Simulation summary

According to HSE06@PBE, Sr2PbZrO6 in Fm-3m has a calculated minimum direct band gap of 4.502 eV.
At the LDA level, cubic BaCaNbO6Y in F-43m shows a calculated minimum direct band gap of 2.851 eV.
At the GLLB-SC level, tetragonal BaO3Ti in I4/m (+1% biaxial strain in the (001) plane) shows a calculated minimum direct band gap of 4.927 eV. When unstrained BaO3Ti (tetragonal, P4mm) is measured, the smallest direct gap is 3.13 eV (single crystal, 298 K, from k^2 extrapolation, optical absorption edge).
At the TPSS level, hexagonal ClPRb4 in P-6m2 shows a calculated minimum direct band gap of 0.629 eV.
At the PBEsol level, cubic BaH2 in Fm-3m shows a calculated minimum direct band gap of 1.727 eV.
At the HSEsol level, a 2D sheet of CGe (+1.6% uniaxial strain along a shortest lattice vector, other dimensions held) shows a calculated minimum direct band gap of 2.784 eV.
At the HSE06@PBE level, Cs4HgCdTe2 in R-3m shows a calculated minimum direct band gap of 2.365 eV.
At the LDA level, trigonal Br2Cd in P-3m1 shows a calculated minimum direct band gap of 2.504 eV. Measurements on Br2Cd (R-3m) find a band gap of 4.5 eV.
At the HSE06@PBE level, tetragonal AlInP2 in P-4m2 (+1% biaxial strain in the (001) plane) shows a calculated minimum direct band gap of 2.151 eV. In experiments on Al0.5In0.5P (alloy, F-43m), the smallest direct gap is 2.69 eV (film, 5 K).
At the HSE06@PBE level, B-O5Ta2 (+2.25% shear strain between [001] and [010]) shows a calculated minimum direct band gap of 5.246 eV. Experiment gives unstrained O5Ta2 (Amm2) a band gap of 4.0 eV (powder, diffuse reflectance).
At the rev-vdW-DF2 level, monoclinic MoS4W in Pm (+2.25% biaxial strain in the (001) plane, other dimensions held) shows a calculated minimum direct band gap of 1.454 eV. Experimentally, unstrained Mo0.5W0.5S2 (alloy, 2H, P63/mmc) has a smallest direct gap of 1.94 eV (80 K, reflectance spectroscopy).
At the HSE06 level, tetragonal HfO4Zr in P4/nbm (on the lattice of HfTiO4) shows a calculated minimum direct band gap of 5.364 eV.
According to PBEsol, orthorhombic InN3ScY in Cmmm has a calculated minimum direct band gap of 0.519 eV.
According to HSE06, tetragonal InMn2NaSe4 in I-42m has a calculated minimum direct band gap of 2.732 eV and a largest atomic spin magnetic moment of 4.448 μ_B.
At the PBE0 level, hexagonal HgS2Zn in P6_3mc shows a calculated minimum direct band gap of 1.831 eV.
At the PBE level, tetragonal O6SnSr2Ti in P4/mmm shows a calculated minimum direct band gap of 2.342 eV.
According to PBEsol, tetragonal Ba2O6SnTi in P4/mmm (+4.5% uniaxial strain along [110]) has a calculated minimum direct band gap of 1.822 eV.
According to HSE06, trigonal Al2NP in P3m1 has a calculated minimum direct band gap of 0.192 eV.
According to HSE03, tetragonal BaO2STi in P4/mmm (at 10 GPa) has a calculated minimum direct band gap of 1.598 eV.
According to PBE0@PBE, rhombohedral CsF4Lu in R-3m has a calculated minimum direct band gap of 10.34 eV.
According to PBE0, monoclinic O8Si3Ti in C2 (on the lattice of GeSi3O8) has a calculated minimum direct band gap of 7.084 eV.
At the r2SCAN level, a sheet of LiAlCl4 shows a calculated minimum direct band gap of 5.442 eV.
According to HSE06@PBE, 6H-CSi has a calculated minimum direct band gap of 4.160 eV. In experiments on CSi (3C, F-43m), the smallest direct gap is 5.8 eV (X5v-X1c critical point transition, assigned with band calculation, reflectivity).
At the GW (G0W0 from PBE) level, rutile F2Mg (-3% uniaxial strain along [100]) shows a calculated minimum direct band gap of 11.44 eV. Experiment gives unstrained F2Mg (P42/mnm) a band gap of 12.2 eV.
At the GLLB-SC level, CdZnS2 in P63mc (+2% biaxial strain in the (10-10) plane, other dimensions held) shows a calculated minimum direct band gap of 2.472 eV.
At the HSE06@PBE level, orthorhombic CdSe4Zn3 in Pmm2 (+3.6% biaxial strain in the (100) plane, other dimensions held) shows a calculated minimum direct band gap of 1.377 eV. Experimentally, CdSe4Zn3 (alloy, F-43m) has a band gap of 2.46 eV (film, 15 K, photoluminescence).
According to HSE06@PBE, rhombohedral GaInO3 in R32 (+1.5% uniaxial strain along [0001], other dimensions held) has a calculated minimum direct band gap of 3.233 eV. As measured, unstrained GaInO3 (β-Ga2O3 type, C2/m) has a band gap of 3.3 eV (approximate).
At the HSE06 level, cubic O3SrZr in Pm-3m shows a calculated minimum direct band gap of 5.200 eV.
According to PBE0@PBE, Al2PAs in P-4m2 has a calculated minimum direct band gap of 2.769 eV.
According to PBE0, tetragonal AlBr4Li in P-4m2 has a calculated minimum direct band gap of 2.326 eV.
According to PBE, InNbO2S2 in P21 (-0.8% biaxial strain in the (001) plane) has a calculated minimum direct band gap of 1.730 eV.
According to PBE+U, ilmenite-type ZnTiO3 in R-3 (+2.4% biaxial strain in the (11-20) plane) has a calculated minimum direct band gap of 3.519 eV. In experiments on unstrained ZnTiO3 (R-3), the band gap is 3.1 eV.